{"compound": "InTaO4", "space_group": "Pnc2", "method": "DFT (PBEsol)", "remark": "without LO-TO splitting", "maximum zone-center phonon frequency (no LO-TO splitting) [cm^-1]": 833, "observed": "InTaO4 (P2/c): highest zone-centre phonon = 829 cm⁻¹ (powder, Raman scattering)"}
{"compound": "BaTiO3", "space_group": "C2221", "method": "DFT (PBEsol)", "remark": "without LO-TO splitting", "maximum zone-center phonon frequency (no LO-TO splitting) [cm^-1]": 784, "observed": "BaTiO3 (tetragonal perovskite, P4mm): highest zone-centre phonon = 520 cm⁻¹ (powder, 300 K, Raman spectroscopy)"}
{"compound": "Tl3ClBr2", "space_group": "P-3m1", "method": "r2SCAN meta-GGA", "remark": "without LO-TO splitting", "maximum zone-center phonon frequency (no LO-TO splitting) [cm^-1]": 134}
{"compound": "Ti4VC4", "space_group": "I4/m", "method": "PET-OMat-S (machine-learned potential)", "remark": "without LO-TO splitting", "maximum zone-center phonon frequency (no LO-TO splitting) [cm^-1]": 718}
{"compound": "TiSnSSe3", "space_group": "P3m1", "system": "under an applied pressure of 1.5 GPa", "method": "r2SCAN+rVV10", "remark": "without LO-TO splitting", "maximum zone-center phonon frequency (no LO-TO splitting) [cm^-1]": 321}
{"compound": "MgZrIrCo", "space_group": "F-43m", "system": "+3% (110) biaxial strain", "method": "HSE12", "remark": "without LO-TO splitting", "maximum zone-center phonon frequency (no LO-TO splitting) [cm^-1]": 321}
{"compound": "SrAuAs", "space_group": "P-6m2", "system": "constrained to the SrAuP lattice", "method": "r2SCAN meta-GGA", "remark": "without LO-TO splitting", "maximum zone-center phonon frequency (no LO-TO splitting) [cm^-1]": 205}
{"compound": "scheelite ScVO4", "method": "r2SCAN+D3(BJ)", "remark": "without LO-TO splitting", "maximum zone-center phonon frequency (no LO-TO splitting) [cm^-1]": 844, "observed": "highest zone-centre phonon = 826.1 cm⁻¹ (powder, Raman)"}